Calculated properties

PBEsol predicts that an indium atom occupying a tantalum lattice site (InTa) in Ta₂O₅ [Pmmn] (25% In substitution) (remark: doubtful: the moment doesn't fit the electron count, so bands are partly filled on this k-mesh) has a theoretical largest gap near E_F of 1.665 eV and a theoretical HOMO-LUMO gap of 0.000 eV. As measured, undoped Ta2O5 (phase not stated) has a band gap of 3.9 eV.
PBEsol predicts that the (10-10) surface of YSc2S3 [P-3m1] (12.9 Å film) has a workfunction of 3.70 eV.
r2SCAN predicts that Cl substituting for O in Ti3Cu3O [Fd-3m] (1 in 4) has a unit-cell parameter a of 11.31 Å, an average bond length at the dopant site (6 nearest neighbors) of 2.306 Å and a relative change in volume per atom of 3.592 %.
PBEsol predicts that a neutral tantalum vacancy (VTa) (site 2 of 3) in Ta₆CN₂ [P3̄m1] (simulation box of 36 atoms) has a mean density of states in a window of roughly ±0.4 eV centred on E_F of 0.410 states/eV per atom.
LDA predicts that Ga₃V [I4/mmm] has a mean density of states in a window of roughly ±0.4 eV centred on E_F of 0.364 states/eV per atom.
LDA gives Al₃Cu₂NiY₃ [P6̄2m] a theoretical bandgap energy of 0.00 eV.
PBEsol gives Ba4PI5 [P-1] a theoretical largest gap near E_F of 1.606 eV and a theoretical HOMO-LUMO gap of 1.606 eV.
PBEsol gives Co2ZrGe2 [I4/mmm] a cell volume per atom of 14.2 Å3/atom.
MS-B86bl predicts that a CuPt₄(101) slab [I4/m] (9.8 Å thick film) has a mean density of states in a window of roughly ±0.2 eV centred on E_F of 1.417 states/eV per atom.
r2SCAN+rVV10 predicts that Mg substituting for Au in Na3AuO2 [P42/mnm] (1 in 8) has a total spin moment per cell of 1 μB and a max. atomic spin moment m_s of 0.032 μB.
OFR2 predicts that CaS₂O₆ [R3] (remark: doubtful) has a hole effective mass m_h* harmonically averaged over directions of 3.289 m_0.
r2SCAN predicts that ordered AlP₀.₆As₀.₄ [Cm] has a unit-cell parameter a of 13.03 Å, a lattice parameter b of 3.929 Å and a c-axis lattice parameter of 9.626 Å.
r2SCAN gives the (010) surface of MoRuNi [P21/m] (4.2 Å film) a workfunction of 4.75 eV.
r2SCAN predicts that a rhenium atom occupying a molybdenum lattice site (ReMo) (next to 2 Mo, 8 Pt and 2 W) in ordered W₀.₅Mo₀.₅Pt [Pm] (substitution level 1/8) has a substitution energy of 0.26 eV.
PBEsol gives a molybdenum atom occupying an aluminum lattice site (MoAl) in Al₂ZnO₄ spinel [Fd3̄m] (substitution level 1/8) a theoretical HOMO-LUMO gap of 0.797 eV.
r2SCAN gives MnLi₂Br₄ [Cmmm] a unit-cell parameter a of 7.793 Å, a lattice parameter b of 11.04 Å and a c-axis lattice parameter of 3.873 Å. In the lab, MnLi2Br4 (Cmmm) shows a = 7.778, b = 11.066, c = 3.882 Å (neutron powder diffraction, on the paper's own axes).
PBEsol gives W2MoN3 [C2] a mean density of states in a window of roughly ±0.4 eV centred on E_F of 0.530 states/eV per atom.
HSE06 predicts that a neutral selenium vacancy (VSe) in CuAsSe [Pnma] (relative to the pure elements, supercell of 24 atoms) (remark: doubtful: it includes the strain energy of another functional's geometry) has a formation enthalpy of 1.85 eV.
r2SCAN+D3(BJ)-ATM gives an ordered CdS₀.₆Se₀.₂Te₀.₂(010) slab [Imm2] (6.4 Å thick film) an ionization potential of 5.42 eV.
rSCAN predicts that a phosphorus atom occupying a selenium lattice site (PSe) in CuTeSe [P2₁3] (25% P substitution) has a mean density of states in a window of roughly ±0.4 eV centred on E_F of 0.614 states/eV per atom.
r2SCAN gives a PbCs₂F₆(112̄0) slab [P3̄m1] (12.8 Å thick film) an EA of 4.38 eV.
PBEsol gives a neutral carbon-on-nickel antisite (CNi) in NiCN₂ [Cmcm] (simulation box of 32 atoms) a mean radial displacement of the defect's first coordination shell (positive outward) of -0.026 Å and a largest host-atom relaxation distance of 0.799 Å.
PBEsol gives a CdAg₂GeS₄(100) slab [I4̄2m] (8.4 Å thick film) an ionization potential of 5.88 eV.
N12 gives TaNbIn [I4mm] a mean density of states in a window of roughly ±0.2 eV centred on E_F of 0.763 states/eV per atom and an avg. Fermi velocity v_F of 3.581 10⁵ m/s.